DFT results

AlGa5In4Cu10S20 (I-4)
functional: r²SCAN
mean atomic volume: 19.6 Å^3/atom

Nb3Rh2As2 (P21/m)
functional: r2SCAN+rVV10
mean atomic volume: 15.8 Å^3/atom

Sc2SbTe5 (P2/m)
functional: r2SCAN+rVV10
mean atomic volume: 32.2 Å^3/atom

La2MgGeO6 (Cc)
functional: r²SCAN
mean atomic volume: 11.8 Å^3/atom

Mo2SiO5 (P-62m)
functional: r²SCAN
mean atomic volume: 12.0 Å^3/atom

BaLa5Ir3 (C2/m)
functional: r²SCAN
mean atomic volume: 35.7 Å^3/atom

GaAsO4 (P21/c)
functional: r2SCAN+rVV10
mean atomic volume: 9.4 Å^3/atom
experiment: GaAsO4 (P3121): volume 13.63 Å³/atom (293 K, diffraction)

AgInO(AsO4) (P-1)
functional: r²SCAN
mean atomic volume: 13.3 Å^3/atom

Co2WNb (Pbcm)
functional: r²SCAN
mean atomic volume: 14.1 Å^3/atom

CuLaSiTe4 (Cc)
functional: r2SCAN+rVV10
mean atomic volume: 30.4 Å^3/atom

Ti2B2C (P63/mmc)
functional: r²SCAN
mean atomic volume: 9.2 Å^3/atom

W4YB (C2/m)
functional: r²SCAN
mean atomic volume: 16.5 Å^3/atom

WZr2Se7 (P1)
functional: r2SCAN+rVV10
mean atomic volume: 23.2 Å^3/atom

molybdenum monoxide (P-1)
functional: r²SCAN
mean atomic volume: 11.8 Å^3/atom

Ag2RhHfO5 (P21)
functional: r²SCAN
mean atomic volume: 12.8 Å^3/atom

Ir9Mn3B4 (P-6m2)
functional: r²SCAN
mean atomic volume: 12.5 Å^3/atom